Calculated properties

## NbVO5 (Cm, no. 8), -1.5% biaxial strain parallel to (001)
GGA-PBE results
calculated electronic band gap: 1.78 eV

## Al2NbRu3 (P4/mmm, no. 123)
GGA-PBEsol results
calculated electronic band gap: 0.00 eV

## double perovskite Sr2AlSbO6
LDA results
calculated electronic band gap: 1.77 eV

## Ga5InAs6 (Pmm2, no. 25)
HSE06@PBE results
calculated electronic band gap: 0.91 eV

## MgZnO2 (R-3m)
GW (G0W0@PBEsol) results
calculated electronic band gap: 4.56 eV
measured: Mg0.5Zn0.5O (alloy): band gap 4.5 eV (film)

## In2AlPSb2 (Imm2), on the lattice of In2AlAsSb2
GGA-PBEsol results
calculated electronic band gap: 0.00 eV

## ordered W0.5Mo0.5S2 (P-3m1, no. 164)
rVV10 results
calculated electronic band gap: 0.82 eV
measured: W0.5Mo0.5S2 (alloy, P63/mmc): band gap 1.4 eV (photoluminescence at ambient conditions)

## ordered Sr0.5Ca0.5O (P-6m2, no. 187)
HSE results
calculated electronic band gap: 4.66 eV

## CuGa5Se8 (P-42m)
LDA results
calculated electronic band gap: 0.41 eV

## InGa2N3 (Cm, no. 8), Cm ordering, 44% unlike pairs
GLLB-SC results
calculated electronic band gap: 1.39 eV

## stannite Cu2CdGeSe4 (I-42m, no. 121), -3.6% biaxial strain in (001), no Poisson relaxation
PBEsol+U results
calculated electronic band gap: 0.30 eV
measured: unstrained Cu2CdGeSe4 (α, stannite type, I-42m): band gap 1.29 eV

## ordered SnS1.75Se0.25 (Pm, no. 6), uniaxial strain ∥ [100]: -3%
HSE06@PBE results
calculated electronic band gap: 1.37 eV

## ordered Hg0.5Zn0.5S (P3m1, no. 156), sheared by +4.5% between the [1-100] and [11-20] axes
HSE06@PBE results
calculated electronic band gap: 1.19 eV

## BaAgAs (P63/mmc, no. 194), +1.5% biaxial strain parallel to (10-10)
mBJ results
calculated electronic band gap: 0.49 eV

## ordered InSe0.75S0.25 (P3m1, no. 156), uniaxial strain ∥ [1-100]: +1%
HSE06@PBE results
calculated electronic band gap: 0.95 eV

## LiNbO2 (P63/mmc), +1% biaxial strain in the (0001) plane
GW (G0W0@PBE) results
calculated electronic band gap: 2.30 eV

## ordered Zn0.25Cd0.75S (P-43m, no. 215)
PBE0@PBE results
calculated electronic band gap: 3.00 eV

## B1 CaS, pressurized to 3 GPa
GGA-PBEsol results
calculated electronic band gap: 2.14 eV
measured: CaS (NaCl structure, Fm-3m) at ambient pressure: band gap 4.43 eV (2 K, indirect, X-Gamma)

## Li2CdZnF6 (R3, no. 146)
GGA-PBEsol results
calculated electronic band gap: 3.83 eV

## CuMnSb (I-4m2, no. 119), +2% biaxial strain in (001), no Poisson relaxation
GGA-PBEsol results
calculated electronic band gap: 0.00 eV
measured: unstrained CuMnSb (F-43m): band gap 0 eV (a metal, no gap)

## WS2 (P63/mmc, no. 194), uniaxial strain ∥ [1-100]: +1.5%
HSE06@PBE results
calculated electronic band gap: 1.33 eV
measured: unstrained WS2 (P63/mmc): band gap 1.4 eV (bulk, indirect)

## Sr3Hf2ZrO9 (P-3m1, no. 164)
GGA-PBEsol results
calculated electronic band gap: 3.53 eV

## MgPbSSe (R3m, no. 160)
GGA-PBEsol results
calculated electronic band gap: 0.71 eV

## GeSiN2O (Cm, no. 8), uniaxial strain ∥ [010]: +3%
HSE06@PBE results
calculated electronic band gap: 4.69 eV

## Li2TaNbO6 (R-3), +2% uniaxial strain along [1-100], other dimensions held
HSE06@PBE results
calculated electronic band gap: 4.74 eV

## ordered In0.5Ga0.5S (P-6m2, no. 187), constrained to the InGaSe2 lattice
PBE0@PBE results
calculated electronic band gap: 1.91 eV

## LiSbF6 (R-3)
PBE0@PBE results
calculated electronic band gap: 8.15 eV

## SrPbAsI (R3m, no. 160)
r²SCANh results
calculated electronic band gap: 1.99 eV

## SrPbGe2O6 (P4/mmm, no. 123), uniaxial strain ∥ [001]: +1.5%
GGA-PBE results
calculated electronic band gap: 0.00 eV

## MgC2 (I4/mmm, no. 139)
HSE06@PBE results
calculated electronic band gap: 2.94 eV

## Rb3Cl2I (P-6m2), on the lattice of K3Cl2I
WC results
calculated electronic band gap: 3.78 eV

## ordered AlSe0.5S0.5, isolated sheet, +3% in-plane biaxial strain
HSE results
calculated electronic band gap: 2.65 eV